Sc2MoN4 (space group No. 62) / r2SCAN / mean atomic volume 13.0 Å³/atom
Zr3N4 (space group Pnma) / r2SCAN / mean atomic volume 12.2 Å³/atom; vs expt.: Zr3N4 (I-43d): volume 10.94 Å³/atom (diffraction)
Cr2NiIn (space group R-3m) / r2SCAN / highest magnetic moment on any atom 2.75 μB / J_s 0.00 T / modulus of the electron spin polarization P(E_F) 0.00 %
Nb3MoO8 (space group No. 8) / r2SCAN+U / E_f -2.65 eV per atom
Pb7Ti3O20 (space group No. 65) / r2SCAN+U+rVV10 / mean atomic volume 12.8 Å³/atom
Fe2AlSb (space group No. 99) / r2SCAN+rVV10 (remark: the magnetic order is undecided) / magnetic moment 0.00 μB/atom
K2MgSn(0001) surface (space group No. 194) / r2SCAN / surface energy γ 0.10 J m⁻²
B3NO6 (space group No. 5) / DD-RSH-CAM / calculated band gap 7.84 eV